When YCuAl5 intermetallic in P4/mmm, No. 123 is calculated with r2SCAN meta-GGA, the mean atomic volume is 17.7 Å³/atom.
We ran SevenNet-l3i5 (machine-learned potential) on Hf4N2AsSb in P-6m2, No. 187 (remark: doubtful: it relaxed to a cell whose proportions differ from the given one's by over 8%; without LO-TO splitting) and found that its maximum zone-center phonon frequency (no LO-TO splitting) is 418 1/cm.
We ran r2SCAN meta-GGA on MgZnO2 (magnesium zinc oxide) in R-3m, No. 166 ([0001] axis strained uniaxially by +0.8%) and found that its length of lattice vector a is 2.991 Å, its c lattice constant is 29.59 Å, its D_calc is 5.289 g/cc, its nearest-neighbor distance averaged over all atoms is 2.113 Å, its minimum first-shell distance around Mg is 2.096 Å and its longest Mg bond length in the first coordination shell is 2.112 Å.
In experiments on In2Ga3N5 (alloy, P63mc), the band gap is 2.05 eV (film, optical transmission). When In2Ga3N5 (indium gallium nitride) in I-4m2, No. 119 is calculated with HSE06 hybrid DFT, the calculated smallest direct gap is 1.648 eV.
When potassium metatitanate in Imm2, No. 44 is calculated with PET-MAD-S 1.6 (machine-learned potential), the isotropic shear modulus μ (Hill approximation) is 26.08 GPa, the modulus of elasticity (Hill average) is 68.49 GPa, the isotropic Poisson ratio (VRH) is 0.313, the longitudinal acoustic velocity (polycrystalline average) is 5.569 km s⁻¹, the vt (polycrystal) is 2.906 km s⁻¹ and the Debye temperature derived from elastic moduli is 387.4 K.
When Cu3PtCd8 intermetallic in Pm-3m, No. 221 is calculated with r2SCAN meta-GGA, the mean atomic volume is 20.4 Å³/atom.
When CuAgSn intermetallic in R-3m, No. 166 is calculated with PET-MAD-S 1.6 (machine-learned potential), the formation energy per atom is 0.11 eV atom⁻¹.
When Ca3SrO4 (calcium strontium oxide) in Cmmm, No. 65 is calculated with rigid-ion Morse (force field), the mean atomic volume is 14.4 Å³/atom.
We ran r2SCAN meta-GGA on V3PtN (vanadium platinum nitride) in Pm-3m, No. 221 and found that its bulk elastic modulus is 268 GPa.
When Hf3Bi intermetallic in Pm-3n, No. 223 (in the unit cell of Nb3Bi) is calculated with r2SCAN meta-GGA, the density of states within about 0.2 eV of the Fermi energy is 1.024 states/eV per atom.
We ran GGA-PBEsol on LuBrI2 in P21/m, No. 11 and found that its static dielectric constant is 7.1.
When In3NbS4 (indium niobium sulfide) in I-43m, No. 217 is calculated with HSE06 hybrid DFT, the calculated smallest direct gap is 2.626 eV.
When BaPdZn2 intermetallic in R-3m, No. 166 is calculated with OFR2 (remark: doubtful: it includes the strain energy of another functional's geometry), the formation energy per atom is -0.43 eV atom⁻¹.
When NiGa2Se4 (nickel gallium selenide) in P-42m, No. 111 is calculated with HSE06 hybrid DFT, the maximum local spin moment is 1.542 Bohr magnetons.
We ran MS2 on Al4NPAs2 in P-42m (-2% biaxial strain in the (001) plane) and found that its mean atomic volume is 18.0 Å³/atom.
We ran GGA-PBEsol on iron digermanide in P42/mnm, No. 136 and found that its isotropic shear modulus μ (Hill approximation) is 64.24 GPa, its modulus of elasticity (Hill average) is 165.6 GPa, its elastic stiffness coefficient c11 is 183.0 GPa, its elastic stiffness coefficient c12 is 156.2 GPa, its elastic stiffness coefficient c13 is 66.11 GPa and its elastic stiffness coefficient c33 is 236.6 GPa.
We ran HISS on ZrCrGe (zirconium chromium germanide) in I4/mmm, No. 139 and found that its mean atomic volume is 16.0 Å³/atom.
When titanium monoarsenide in P-6m2, No. 187 is calculated with PBEsol+DMFT, the largest screened d-shell local moment in the paramagnetic phase is 0.346 Bohr magnetons, the maximum instantaneous local moment of a d shell is 1.623 Bohr magnetons and the QP mass enhancement is 1.340.
We ran GGA-PBEsol on Cr3Bi2 intermetallic in R-3m, No. 166 and found that its mean atomic volume is 17.9 Å³/atom.
When GaAl3CdZnO8 in P-1, No. 2 is calculated with r2SCAN meta-GGA, the maximum zone-centre vibrational frequency of the computational cell is 735.3 1/cm and the ΔE_mix vs. C2/m ZnCdGa4O8 and C2/m ZnCdAl4O8 is 8.024 meV per atom.
We ran GGA-PBEsol on La2PTe in R-3m and found that its resistivity ρ at 300 K is 26.5 μΩ·cm.
When Mg4Au4Al3Ga intermetallic in P-43m, No. 215 is calculated with HSE06 hybrid DFT, the bulk elastic modulus is 78 GPa.
When LiRbTe (lithium rubidium telluride) in F-43m, No. 216 is calculated with GGA-PBEsol (remark: doubtful: the cell is unstable against strain in DFT), the elastic stiffness coefficient c11 is 27.67 GPa, the elastic stiffness coefficient c12 is 11.02 GPa and the elastic stiffness coefficient c44 is -20.67 GPa.
When ZrTiTe4 (zirconium titanium telluride) in P2/m, No. 10 (under +1.8% shear between [010] and [100]) is calculated with rVV10 (remark: doubtful), the density of states within about 0.2 eV of the Fermi energy is 0.382 states/eV per atom.